DFT-r2SCAN run on alpha-tin monoxide [P4/nmm] finished: volume per atom = 17.9 Å³ per atom; vs lab value: volume 18.13 Å³/atom (296 K, diffraction)
DFT-r2SCAN run on tetragonal MoP2 (molybdenum diphosphide) [I4/mcm] finished: calculated E_gap = 0.00 eV; vs lab value: MoP2 (orthorhombic Cmc21): band gap 0 eV (metallic, no gap)
r2SCAN+rVV10 run on Ta2Au7Cd6 [I4/mmm], no spin finished: formation energy from the elements = -0.15 eV atom⁻¹
an independent-particle absorption spectrum (r2SCAN+rVV10, shifted to G0W0's gap) run on hexagonal sodium rhenium phosphide NaReP2 [P6_3/mmc] finished: birefringence at 1064 nm = 1.090, real refractive index (1064 nm) = 3.91, calculated absorption onset relative to the band gap = 0.10 eV
DFT-r2SCAN run on BaNb2O6 [Pbam] finished: calculated E_gap = 3.09 eV; vs lab value: BaNb2O6 (C2221): band gap 3.77 eV (powder, diffuse reflectance)
r2SCAN+rVV10 run on hexagonal barium platinum copper phosphide Ba2PtCuP2 [P-6m2] finished: formation energy from the elements = -1.04 eV atom⁻¹
DFT-HSE06 run on trigonal ScBeAsSe [P3m1] finished: calculated E_gap = 0.92 eV
r2SCAN+rVV10 run on hexagonal scandium rhodium boride ScRh3B2 [P6/mmm] finished: volume per atom = 12.5 Å³ per atom
DFT-r2SCAN run on cubic TiRh2Be intermetallic [Fm-3m] finished: electron-phonon resistivity at 300 K = 10.2 micro-ohm cm
DFT-PBEsol run on cubic ytterbium aluminum carbide Yb3AlC [Pm-3m] finished: f-electron excitation energy to the unoccupied bands in the Hubbard-I approximation = 5.7 eV
r2SCAN+rVV10 run on CdBr2 [Pnnm] finished: volume per atom = 28.6 Å³ per atom
r2SCAN+U run on rhombohedral gallium chromium oxide GaCrO3 [R3c] finished: ρ = 5.79 g/cc, energy above the lowest-energy combination of other phases = 17 meV/atom
DFT-r2SCAN run on orthorhombic Os2Rh intermetallic [Cmcm] finished: magnetization M = 0.00 μB/atom
DFT (LDA) run on hexagonal hafnium technetium silicide HfTcSi [P-62m] finished: formation energy from the elements = -0.92 eV atom⁻¹
r2SCAN+rVV10 run on Hg2MoO4 [P2/c] finished: ρ = 7.15 g/cc, energy above the lowest-energy combination of other phases = 51 meV/atom, cohesive energy (E_coh) = 4.05 eV atom⁻¹
DFT (LDA) run on orthorhombic tungsten technetium aluminum silicide W2TcAlSi5 [Fmm2] finished: TDDFT absorption depth at 30.4 nm = 29.6 nm, TDDFT absorption depth at 58.4 nm = 15.1 nm, reflectance at a wavelength of 30.4 nm from time-dependent density functional theory = 0.20 %, reflectance at a wavelength of 58.4 nm from time-dependent density functional theory = 39.8 %
r2SCAN+rVV10 run on monoclinic Sr3Sb2O2Te4 [C2/m] finished: formation energy from the elements = -1.58 eV atom⁻¹
DFT (LDA) run on tetragonal radium hydride RaH2 [P4/nmm] finished: TDDFT absorption depth at 30.4 nm = 132.2 nm, TDDFT absorption depth at 58.4 nm = 8.4 nm, reflectance at a wavelength of 30.4 nm from time-dependent density functional theory = 0.19 %, reflectance at a wavelength of 58.4 nm from time-dependent density functional theory = 9.3 %, attenuation length at λ = 30.4 nm normalized to its value at λ = 58.4 nm = 15.7
DFT-r2SCAN run on monoclinic Sr2(O2)F2 [C2/m] finished: calculated Kane energy at the minimum direct band gap = 0.14 eV
optB86b-vdW run on trigonal TlSiP [P-3m1] finished: volume per atom = 23.4 Å³ per atom
DFT-r2SCAN run on Lu4Nb3O12(AsO4) [C2] finished: magnetization M = 0.00 μB/atom
r2SCAN+rVV10 run on rhombohedral magnesium manganese iodide MgMnI4 [R-3m] finished: site magnetic moment (max.) = 4.54 μ_B, magnetization = 0.00 T, E(lowest non-FM order) − E(FM) = -1 meV per magnetic atom
DFT-r2SCAN run on cubic lithium copper antimonide Li2CuSb [F-43m] finished: calculated E_gap = 0.76 eV
DFT-HSE06 run on tetragonal potassium thallium chloride KTlCl4 [I4_1/a] finished: calculated Eg^dir = 3.65 eV